DFT results

We ran r²SCANh on GdPd (Cmcm) and found that its cell length a is 3.808 Å, its b-axis length is 10.645 Å and its unit cell dimension c is 4.525 Å. When it is measured, a = 3.736, b = 10.55, c = 4.548 Å (diffraction, on the paper's own axes).
We ran revTPSS on PbCl2-type BaI2 and found that its cell length a is 8.916 Å, its b-axis length is 5.320 Å and its unit cell dimension c is 10.729 Å. Experiment gives it a = 8.922, b = 5.304, c = 10.695 Å (quoted from Brackett et al., on the paper's own axes).
We ran r²SCAN on alpha-La2S3 and found that its cell length a is 7.624 Å and its unit cell dimension c is 15.908 Å. In the lab, it shows a = 7.66, b = 4.22, c = 15.95 Å (diffraction, on the paper's own axes).
When B1 YbTe is calculated with GGA-PBE, the cell length a is 6.301 Å. In experiments on it, a = 6.366 Å (diffraction).
When HoCoO3 (Pnma) is calculated with PBE+U, the cell length a is 5.470 Å, the b-axis length is 7.397 Å and the unit cell dimension c is 5.149 Å. Experiment gives it a = 5.416, b = 7.375, c = 5.144 Å (diffraction, on the paper's own axes).
When rutile TiO2 is calculated with HSE06+D3, the cell length a is 4.546 Å and the unit cell dimension c is 2.932 Å. Experiment gives TiO2 (P42/mnm) a = 4.59, c = 2.96 Å (powder, X-ray diffraction).
When Fe2BP3O12 (P6_3/m) is calculated with revPBE+D3 (remark: D3 may have made this false), the cell length a is 8.045 Å and the unit cell dimension c is 7.538 Å. Experiment gives it a = 8.035, c = 7.416 Å (hexagonal, single crystal).
When TiN is calculated with BLYP, the cell length a is 4.294 Å. In the lab, it shows a = 4.244 Å.
We ran vdW-DF-cx on L12-ordered Mn3Ir and found that its cell length a is 3.635 Å. In the lab, it shows a = 3.78 Å (L12 (AuCu3 type)).
We ran rev-vdW-DF2 on Na3Li(SO4)2·6H2O (R3c) and found that its cell length a is 8.419 Å and its unit cell dimension c is 30.209 Å. In experiments on Na3Li(SO4)2·6H2O (R3c), a = 8.44, c = 30.19 Å.
When orpiment (As2S3) is calculated with LAK, the cell length a is 4.655 Å, the b-axis length is 10.142 Å, the unit cell dimension c is 12.303 Å and the interaxial angle β is 111.97 degrees. In the lab, it shows a = 4.22, b = 9.57, c = 11.46 Å (monoclinic layered orpiment, powder XRD, on the paper's own axes).
When MnI2 (P-3m1) is calculated with GGA-PBE, the cell length a is 4.152 Å and the unit cell dimension c is 7.765 Å. In the lab, MnI2 (P-3m1) shows a = 4.16 Å.
When Ca(OH)2 (P-3m1) is calculated with GGA-PBE, the cell length a is 3.623 Å and the unit cell dimension c is 5.004 Å. When Ca(OH)2 (P-3m1) is measured, a = 3.584, c = 4.896 Å (CdI2 type).
When cubic perovskite KMnF3 (Pm-3m) is calculated with optB86b-vdW, the cell length a is 4.201 Å. In experiments on it, a = 4.182 Å (cubic perovskite, X-ray diffraction).
When La3Si2 (P4/mbm) is calculated with revTPSS, the cell length a is 7.892 Å and the unit cell dimension c is 4.390 Å. Experimentally, it has a = 7.87, c = 4.5 Å.
We ran revPBE+D3 on Bi7O5F11 (C2) and found that its cell length a is 13.580 Å, its b-axis length is 5.581 Å, its unit cell dimension c is 9.276 Å and its interaxial angle β is 95.92 degrees. Measurements on Bi7O5F11 (C2) find a = 13.524, b = 5.529, c = 9.189 Å (293 K, powder X-ray diffraction, on the paper's own axes).
We ran vdW-DF3-opt2 on InF3 (R-3c) and found that its cell length a is 5.205 Å and its unit cell dimension c is 14.746 Å. When it is measured, a = 5.419, c = 14.43 Å (VF3 type).
We ran B3LYP on A15 Nb3Sn and found that its cell length a is 5.341 Å. As measured, it has a = 5.295 Å (A15, single crystal, as-grown).
When h-HoMnO3 is calculated with LAK, the cell length a is 6.150 Å and the unit cell dimension c is 11.508 Å. When it is measured, a = 6.142, c = 11.42 Å (hexagonal).
We ran HSE06+D3 on CaGa2O4 (Pna2_1) and found that its cell length a is 10.274 Å, its b-axis length is 7.645 Å and its unit cell dimension c is 9.073 Å. In the lab, CaGa2O4 (Pna21) shows a = 10.189, b = 7.725, c = 9.032 Å (diffraction, on the paper's own axes).
We ran GGA-PBEsol on AgInTe2 (I-42d) and found that its cell length a is 6.429 Å and its unit cell dimension c is 12.773 Å. In experiments on it, a = 6.46 Å.
When WB4 (P6_3/mmc) is calculated with r²SCAN+D3, the cell length a is 2.938 Å and the unit cell dimension c is 10.929 Å.
We ran RPBE on LaRu4P12 (Im-3) and found that its cell length a is 8.149 Å. In the lab, it shows a = 8.056 Å.
When cubic Laves phase CeAl2 is calculated with vdW-DF3-opt2, the cell length a is 7.917 Å. Measurements on CeAl2 (Fd-3m) find a = 8.09 Å (powder).
When half-Heusler YPtSb is calculated with r²SCAN0, the cell length a is 6.549 Å. In experiments on YPtSb (F-43m), a = 6.538 Å (MgAgAs type).
We ran vdW-DF2 on β-FeB and found that its cell length a is 5.568 Å, its b-axis length is 2.960 Å and its unit cell dimension c is 4.049 Å. Experiment gives it a = 5.493 Å (polycrystal, XRD, on the paper's own axes).
When K2AgVS4 (Fddd) is calculated with r²SCAN-L, the cell length a is 5.823 Å, the b-axis length is 12.946 Å and the unit cell dimension c is 22.077 Å. Measurements on K2AgVS4 (Fddd) find a = 5.807, b = 12.939, c = 22.296 Å (diffraction, on the paper's own axes).
We ran r²SCAN on topaz-OH (Al2SiO4(OH)2) (Pnma) and found that its cell length a is 8.957 Å, its b-axis length is 8.529 Å and its unit cell dimension c is 4.669 Å.
When trigonal Cs3Bi2Br9 is calculated with r²SCAN+D4, the cell length a is 7.970 Å and the unit cell dimension c is 9.875 Å. In experiments on it, a = 7.972, c = 9.867 Å (X-ray diffraction).
When C14 LaOs2 is calculated with HSE06, the cell length a is 5.294 Å and the unit cell dimension c is 9.372 Å. Measurements on LaOs2 (P63/mmc) find a = 5.419, c = 9.083 Å (MgZn2 type (C14)).
We ran vdW-DF3-opt2 on Ba2In2Se5 (Pbca) and found that its cell length a is 12.257 Å, its b-axis length is 13.632 Å and its unit cell dimension c is 13.154 Å. As measured, Ba2In2Se5 (Pbca) has a = 12.225, b = 13.657, c = 13.182 Å (diffraction, on the paper's own axes).
When cubanite (CuFe2S3) (Pnma) is calculated with r²SCAN0, the cell length a is 6.289 Å, the b-axis length is 11.231 Å and the unit cell dimension c is 6.545 Å. Experiment gives it a = 6.231, b = 11.117, c = 6.467 Å (single crystal, 293 K, single-crystal X-ray diffraction, on the paper's own axes).